Calculations on Hg2PbP2 (space group P-4m2, tetragonal) (at a pressure of 1.5 GPa) with DFT (PBE) yield a density of states within about 0.2 eV of the Fermi level of 0.462 states/eV per atom.

With PET-MAD-S 1.6 (machine-learned potential), we obtain for GaAl2H9 (space group P-3m1, trigonal) a volume of 10 Å³ per atom.

With MACE-MPA-0+D3(BJ) (machine-learned potential), we obtain for LuTaO4 (space group P-4m2, tetragonal) a volume of 11 Å³ per atom. Measurements on LuTaO4 (P2/c) find a volume of 11.92 Å³/atom (diffraction).

Calculations on CrTiCN (space group R3m, rhombohedral) (under biaxial strain of -3% in the (0001) plane) with optB88-vdW yield a density of states within about 0.2 eV of the Fermi level of 0.703 states/eV per atom, a mean Fermi velocity of 2.171 10⁵ m/s and a spin polarisation near the Fermi level of 42.30 %.

Calculations on K5AgTe3 (space group P-62m, hexagonal) with PET-MAD-S 1.6 (machine-learned potential) yield a formation energy of -1.0 eV per atom.

Calculations on SnGeSi10 (space group Cm, monoclinic) with DFT (PBE) (remark: doubtful) yield an electron effective mass of 0.30 electron masses.

With PET-MAD-S 1.6+D3(BJ) (machine-learned potential), we obtain for AlB5N6 (space group P-62m) (-1.5% uniaxial strain along [1-100]) an energy relative to the unstrained cell of 4.811 meV/atom and a uniaxial stress, positive in tension of -10.74 GPa.

Calculations on ordered Co2Si0.75Ge0.25 (space group Pm, monoclinic) (magnetic ordering: ferromagnetic) with DFT (PBEsol) yield a density of states within about 0.4 eV of the Fermi level of 0.996 states/eV per atom, a spin polarisation near the Fermi level of -7.29 % and a largest spin moment on one atom of 0.353 μB.